DFT results

compound & symmetry & system & lab value & theory & remark & result \\
\hline
hexagonal Ho$_3$N$_2$Se(10$\bar{1}$4) surface & P6$_3$/mmc & - & - & r2SCAN & - & E$_{vac}$ − E$_F$ 3.22 eV \\
hexagonal BiCSc$_2$ & P6$_3$/mmc & - & - & r²SCAN, for the best-conducting or the mean polarisation & above a zero of ε1 at 3.46 eV that is too damped to count & lowest plasmon energy (best-conducting or mean polarization) 6.60 eV \\
cubic AuLa$_4$Te$_3$ & Pm$\bar{3}$m & - & - & r2SCAN & the magnetic order is undecided & net magnetization 0.17 μB per atom \\
Rh4Zn3Sn & P4/mmm & - & - & the Boltzmann equation for a metal (r²SCAN, scaled by Ziman's formula, with PBEsol's spin-orbit correction) & - & electrical resistivity due to phonon scattering at 77 K in the Ziman approximation, using r2SCAN with any correction for spin-orbit interaction 0.67 μΩ-cm \\
tetragonal O$_5$Ti$_4$ & I4/m & - & - & r²SCAN+U & - & net magnetization 0.00 μB per atom \\
cubic Mn$_2$O$_7$Y$_2$ & Fd$\bar{3}$m & - & saturation moment per atom 0.4818 μB (powder, 5 K, magnetization versus field) & r2SCAN & the magnetic order is undecided & largest site-resolved magnetic moment 2.59 μ_B; saturation magnetization 0.58 T; FM stabilisation energy against the most favourable competing order 1 meV per magnetic atom \\
tetragonal RuTa$_2$ & I4/mmm & - & - & r2SCAN & - & net magnetization 0.07 μB per atom \\
monoclinic Sc$_4$SiTe$_3$ & P2/c & - & - & r²SCAN+rVV10, from the optical spectrum & - & Drude plasma energy ħω_p 2.87 eV \\
LiNbO3-type ZnTiO3 & R3c & - & - & r²SCAN+rVV10 & - & G-modulus 82 GPa; Young's modulus of elasticity 216 GPa \\
monoclinic P$_2$Zn & - & - & P2Zn (P41212): volume 19.99 Å³/atom (diffraction) & r2SCAN & - & cell volume per atom 19.6 Å^3/atom \\
Nd5Pd2O12 & C2/m & - & - & r2SCAN & - & compression modulus 148 GPa \\
tetragonal B$_2$Be$_2$Ta & I4/mmm & - & - & the bands' velocities (r²SCAN, with PBEsol's spin-orbit correction) & - & Drude plasma frequency from r2SCAN, SOC-corrected where applicable 7.14 eV \\
Sn5Se6 & C2/m & - & - & the bands' velocities (r²SCAN, with PBEsol's spin-orbit correction) & - & Drude plasma frequency from r2SCAN, SOC-corrected where applicable 2.66 eV \\
hexagonal CoFe$_3$Nb$_2$ & P6$_3$/mmc & - & - & r2SCAN & - & formation energy from the elements -0.04 eV atom⁻¹ \\
orthorhombic IrLa$_3$ & Pnma & - & - & r2SCAN & - & volumetric mass density 7.94 g/cm3; energy relative to competing phases -3 meV/atom; energy of cohesion 5.26 eV atom⁻¹; density of states at the Fermi energy 0.98 per eV per atom \\
wakefieldite (O$_4$VY) & - & temperature: 300 & thermal conductivity 8.9 W/(m K) (in the basal plane, 295 K, quasi-one-dimensional flash method) & Boltzmann equation in the hybrid HSE06 & - & HSE06-BTE ⟨κ$_l$⟩ at 300 K 8.93 W/mK; smallest principal value of the HSE06 BTE lattice thermal conductivity tensor at 300 K 7.70 W/mK; ratio of maximum to minimum directional lattice thermal conductivity at 300 K from the Boltzmann transport equation with HSE06 1.48; mode-averaged relative phonon linewidth ⟨Γ/ω⟩ (HSE06 + BTE, 300 K) 1.90 %; proportion of lattice thermal conductivity due to interband phonon tunnelling at 300 K (Boltzmann transport, HSE06) 5.00 % \\
trigonal B$_2$F$_2$O$_3$Sn & P31m & - & - & the Bethe-Salpeter equation for an X-ray absorption spectrum (on r²SCAN's bands) & - & BSE-calculated cross-section σ at the first peak of the fluorine K-edge NEXAFS spectrum 1.10 Mb \\
cubic Ga$_7$Nd$_2$ & Fm$\bar{3}$m & - & - & r2SCAN & - & volumetric mass density 6.97 g/cm3; energy relative to competing phases 93 meV/atom; density of states at the Fermi energy 0.42 per eV per atom \\
monoclinic C$_3$Ta$_2$V & C2/m & - & - & r2SCAN & - & G-modulus 220 GPa; Young's modulus of elasticity 528 GPa \\
trigonal Lu$_3$P$_2$Se & P$\bar{3}$m1 & - & - & linear response in r²SCAN & - & electron-phonon coupling constant λ 0.17 \\
monoclinic Al$_6$MgO$_{10}$ & Cm & - & - & r2SCAN & - & compression modulus 207 GPa \\
orthorhombic As$_2$GaK$_2$Na & Ibam & - & volume 27.31 Å³/atom (diffraction) & r²SCANh & - & cell volume per atom 27.3 Å^3/atom \\
hexagonal BiCZr$_2$ & P6$_3$/mmc & - & - & PBEsol & - & lowest principal resistivity ρ$_{min}$ at 300 K (phonon scattering only) 13.09 μΩ-cm; resistivity anisotropy ρ$_{max}$/ρ$_{min}$ 2.89; phonon-limited electrical resistivity at 77 K from the Ziman formula 2.84 μΩ-cm; phonon-limited temperature coefficient of resistivity α (300 K) 0.374 % per K; electron momentum relaxation time at 300 K (Drude model) 9.6 fs; DFT-PBEsol intraband plasma frequency 5.51 eV \\
cubic Lu$_2$O$_7$Pb$_2$ & Fd$\bar{3}$m & - & - & DD-RSH-CAM with spin-orbit coupling & - & calculated band gap 2.93 eV \\